Computed values

orthorhombic Ge4 Sn1 (space group Imma, no. 74) / r2SCAN+rVV10 / volume: 24.9 Å³ per atom
monoclinic As1 Na1 O5 Zr1 (space group C2/c, no. 15) / SevenNet-0 (machine-learned potential) / volume: 14.4 Å³ per atom
tetragonal Ge2 Ru2 Sr1 Y1 (space group P4mm, no. 99) / PET-OMAD-S (machine-learned potential) / volume: 21.0 Å³ per atom
Ti2FeIr2CuGa2 (space group P-4m2) / r²SCAN / volume: 13.6 Å³ per atom
NaBi2TaO6 (space group R3), +1.5% biaxial strain in the (10-10) plane / AM05 / volume: 14.7 Å³ per atom
triclinic Ag1 Br3 I3 Sr1 (space group P1, no. 1) / SOGGA / volume: 39.1 Å³ per atom
tetragonal Ag2 Ba1 In1 Mg1 (space group I-4m2, no. 119) / PET-MAD-S 1.6 (machine-learned potential) / volume: 26.4 Å³ per atom
ilmenite ZnSnO3 / PET-MAD-S 1.6 (machine-learned potential) / volume: 11.4 Å³ per atom
YCuMnGe2 (space group I-4m2) / GGA-PBEsol / volume: 16.6 Å³ per atom
tetragonal Al1 Ba1 Ge1 Zn2 (space group I4mm, no. 107) / HSE06 / volume: 22.3 Å³ per atom
hexagonal Cl2 I1 Li1 (space group P6_3/mmc, no. 194) / HSE06 / volume: 27.7 Å³ per atom
ottemannite (Sn2S3), +1.5% axial strain in the [010] direction / PET-MAD-S 1.6 (machine-learned potential) / volume: 24.7 Å³ per atom [experiment: unstrained Sn2S3 (Pnma): volume = 23.34 Å³/atom (diffraction)]
tetragonal Pd5 Rh1 V2 (space group I4/mmm, no. 139) / r²SCAN (remark: doubtful) / volume: 14.4 Å³ per atom
Co3NiMn4 (space group Im-3m) / HSE06 / volume: 12.9 Å³ per atom
Li4MgN2 (space group R-3m) / LDA / volume: 10.4 Å³ per atom
tetragonal Cu2 La1 Lu1 O2 S2 (space group P4mm, no. 99) / HSE06 / volume: 15.9 Å³ per atom